Simulation summary

Task: estimate the rigid-ion Morse (force field) result for α-quartz GeO2 (P3221) (at 4.5 GPa) (remark: without LO-TO splitting).
Answer: maximum zone-center phonon frequency (no LO-TO splitting) 1031 cm^-1
In the lab, GeO2 (P3121) at ambient pressure shows a highest zone-centre phonon of 960 cm⁻¹ (Raman).

Task: estimate the rigid-ion Morse (force field) result for Al2MgO4 (Imma) (+2.4% equibiaxial strain in (010), other strain components zero) (remark: without LO-TO splitting).
Answer: maximum zone-center phonon frequency (no LO-TO splitting) 827 cm^-1
In the lab, unstrained Al2MgO4 (cubic spinel, Fd-3m) shows a highest zone-centre phonon of 768 cm⁻¹ (single crystal, confocal Raman).

Task: estimate the DFT-PBE result for O2Ti (P42/nmc) (remark: without LO-TO splitting).
Answer: maximum zone-center phonon frequency (no LO-TO splitting) 633 cm^-1
Experiment gives O2Ti (rutile, P42/mnm) a highest zone-centre phonon of 826 cm⁻¹ (B2g, highest Raman-active mode).

Task: estimate the DFT-PBE result for ordered Zr0.5Ti0.5O2 (I-4m2) ((001) biaxial strain, ε = -1%) (remark: without LO-TO splitting).
Answer: maximum zone-center phonon frequency (no LO-TO splitting) 662 cm^-1
Experimentally, unstrained Zr0.5Ti0.5O2 (alloy, Pbcn) has a highest zone-centre phonon of 799 cm⁻¹ (Raman spectroscopy).

Q: What does MACE-MPA-0 (machine-learned potential) give for Co4PdPt2Rh (P2/m) (remark: without LO-TO splitting)?
A: The maximum zone-center phonon frequency (no LO-TO splitting) is 226 cm^-1.

Task: estimate the DFT-PBEsol result for fluorite-type O2Sn (remark: without LO-TO splitting).
Answer: maximum zone-center phonon frequency (no LO-TO splitting) 517 cm^-1
Experimentally, O2Sn (rutile (cassiterite), P42/mnm) has a highest zone-centre phonon of 773 cm⁻¹ (Raman).

Task: estimate the SevenNet-0 (machine-learned potential) result for Cu3Ga (Pm-3m) (keeping the Ni3Ga lattice) (remark: without LO-TO splitting).
Answer: maximum zone-center phonon frequency (no LO-TO splitting) 250 cm^-1

Q: What does DFT (LDA) give for N4Si3 (I-43d) (keeping the Ge3N4 lattice) (remark: without LO-TO splitting)?
A: The maximum zone-center phonon frequency (no LO-TO splitting) is 773 cm^-1.
When unstrained N4Si3 (P63/m) is measured, the highest zone-centre phonon is 1047 cm⁻¹ (Raman).

Task: estimate the LAK result for hexagonal InN (uniaxial strain ∥ [0001]: -1.5%) (remark: without LO-TO splitting).
Answer: maximum zone-center phonon frequency (no LO-TO splitting) 567 cm^-1
In experiments on InN (F-43m), the highest zone-centre phonon is 457 cm⁻¹ (film, Raman scattering).

Task: estimate the DFT-PBEsol result for LaPtSb (F-43m) (on the lattice of HoPtSb) (remark: without LO-TO splitting).
Answer: maximum zone-center phonon frequency (no LO-TO splitting) 185 cm^-1

Q: What does DFT-PBE give for FNa2Te2Y (Cmmm) (remark: without LO-TO splitting)?
A: The maximum zone-center phonon frequency (no LO-TO splitting) is 286 cm^-1.

Task: estimate the MACE-MPA-0 (machine-learned potential) result for Al2As5Ga4Sb (P3m1) (remark: without LO-TO splitting).
Answer: maximum zone-center phonon frequency (no LO-TO splitting) 330 cm^-1

Q: What does DFT-r2SCAN give for GaSb2Tl (P-4m2) (remark: without LO-TO splitting)?
A: The maximum zone-center phonon frequency (no LO-TO splitting) is 208 cm^-1.

Task: estimate the PET-MAD-S 1.6 (machine-learned potential) result for CuN2NaSn (P-4m2) (remark: without LO-TO splitting).
Answer: maximum zone-center phonon frequency (no LO-TO splitting) 459 cm^-1

Task: estimate the DFT-PBE result for B2 AlCo (remark: without LO-TO splitting).
Answer: maximum zone-center phonon frequency (no LO-TO splitting) 328 cm^-1

Q: What does PET-OMAD-S (machine-learned potential) give for AlBi3Ga2 (P-3m1) (remark: without LO-TO splitting)?
A: The maximum zone-center phonon frequency (no LO-TO splitting) is 166 cm^-1.

Q: What does PET-OMat-S (machine-learned potential) give for Mg3S3Se2Zn2 (Cm) (remark: without LO-TO splitting)?
A: The maximum zone-center phonon frequency (no LO-TO splitting) is 345 cm^-1.

Q: What does PET-OMAD-S (machine-learned potential) give for ordered Hf0.5Zr0.5Si (Cmmm) (remark: without LO-TO splitting)?
A: The maximum zone-center phonon frequency (no LO-TO splitting) is 333 cm^-1.

Q: What does DFT-PBEsol give for B20 CoSi (P213) (remark: without LO-TO splitting)?
A: The maximum zone-center phonon frequency (no LO-TO splitting) is 441 cm^-1.
When CoSi (P213) is measured, the highest zone-centre phonon is 423.4 cm⁻¹ (B20 cubic, single crystal, 40 K, inelastic neutron scattering).

Q: What does DFT-r2SCAN give for t-HfO2 (remark: without LO-TO splitting)?
A: The maximum zone-center phonon frequency (no LO-TO splitting) is 687 cm^-1.
Experiment gives HfO2 (monoclinic, P21/c) a highest zone-centre phonon of 774 cm⁻¹ (highest Raman-active mode, Raman spectroscopy).

Task: estimate the PET-OMat-S (machine-learned potential) result for S3Sb2Sc2Te3 (Cm) (remark: without LO-TO splitting).
Answer: maximum zone-center phonon frequency (no LO-TO splitting) 295 cm^-1

Task: estimate the PET-MAD-S 1.6 (machine-learned potential) result for IrW (P4/mmm) (remark: without LO-TO splitting).
Answer: maximum zone-center phonon frequency (no LO-TO splitting) 152 cm^-1

Q: What does DFT-r2SCAN give for CsCl-type AgLa (Pm-3m) (remark: without LO-TO splitting)?
A: The maximum zone-center phonon frequency (no LO-TO splitting) is 96 cm^-1.

Task: estimate the DFT-PBE result for PbHgSSe (R3m) (remark: without LO-TO splitting).
Answer: maximum zone-center phonon frequency (no LO-TO splitting) 180 cm^-1